{"compound": "MoAl5", "space_group": "P6322", "method": "r²SCAN", "volume [Å³/atom]": 15.1, "lab value": "volume = 15.43 Å³/atom (diffraction)"}
{"compound": "RuWO4", "space_group": "P-421m", "method": "r²SCAN+U", "volume [Å³/atom]": 10.8}
{"compound": "hexagonal Zn5N3", "space_group": "P6_3/mmc, #194", "method": "r²SCAN", "volume [Å³/atom]": 13.2}
{"compound": "monoclinic Ru2WO6", "space_group": "P2/c, #13", "method": "r²SCAN", "volume [Å³/atom]": 10.5}
{"compound": "monoclinic Er(OH)Se", "space_group": "P2_1/c, #14", "method": "r²SCAN+rVV10", "volume [Å³/atom]": 15.4}
{"compound": "cubic WRu3B", "space_group": "Pm-3m, #221", "method": "r²SCAN", "volume [Å³/atom]": 13.0}
{"compound": "triclinic Zr2AgSi", "space_group": "P-1, #2", "method": "r²SCAN", "volume [Å³/atom]": 18.9}
{"compound": "triclinic RuPoBr6", "space_group": "P1, #1", "method": "r²SCAN+rVV10", "volume [Å³/atom]": 32.4}
{"compound": "Li7Mn4Te8", "space_group": "P3m1", "method": "r²SCAN", "volume [Å³/atom]": 24.2}
{"compound": "cubic Gd3Sc5O12", "space_group": "Ia-3d, #230", "method": "r²SCAN", "volume [Å³/atom]": 13.3}
{"compound": "cubic CdIn2S4", "method": "r²SCAN", "volume [Å³/atom]": 23.2, "lab value": "volume = 22.48 Å³/atom (diffraction)"}
{"compound": "monoclinic TiSnWO7", "space_group": "P2_1/c, #14", "method": "r²SCAN+rVV10", "volume [Å³/atom]": 11.4}